GGA-PBEsol gives CsCl-type CoSi (shear strain of +4.5% between the [001] and [110] directions) a magnetic moment of 0.24 μB/atom.
PET-OMat-S (machine-learned potential) predicts that ZnSnBi2 in I-42d has a formation energy of 0.10 eV/atom.
r²SCAN gives Ge3Sn in R-3m a volume of 25.8 Å³/atom.
r²SCAN predicts that Mg2Zn3O5 in I4/mmm has a calculated band gap of 2.30 eV. When Zn0.6Mg0.4O (alloy, wurtzite, P63mc) is measured, the optical gap is 4.35 eV (film, 298 K, approximate, excitonic absorption edge, barrier layers, optical transmittance).
LDA gives TiCoSi in P-62m ([11-20] axis strained uniaxially by +1.2%) a volume of 12.3 Å³/atom.
r²SCAN gives RbCdSbF6 in P312 a volume of 20.2 Å³/atom.
PET-MAD-S 1.6 (machine-learned potential) gives KNaSrSn in F-43m a bulk modulus of 19 GPa.
LDA gives Mg2PbGeP2As2 in C2 a formation energy of -0.18 eV/atom.
HSE predicts that GeBi2Se4 in R-3m (at a pressure of 1.5 GPa) has a calculated smallest direct gap of 0.705 eV.
PET-OMat-S (machine-learned potential) gives Ga2Al2Sb3As in Pmm2 a volume of 28.5 Å³/atom.
r²SCAN gives Sc3Te2Se in P-3m1 ([0001] axis strained uniaxially by -3%) (remark: without LO-TO splitting) a highest zone-center phonon of 233 cm-1.
N12 gives AlYO3 in P2_1/m a mean electronic relative permittivity of 3.482 and a long-wavelength refractive index (mean over directions) of 1.866. In the lab, AlYO3 (Pnma) shows a refractive index of 1.95 (single crystal, at 370 nm, Ce-activated). In the lab, AlYO3 (orthorhombic distorted perovskite (Pbnm), Pnma) shows an electronic permittivity of 3.7 (single crystal, along c, 300 K, spectroscopic ellipsometry).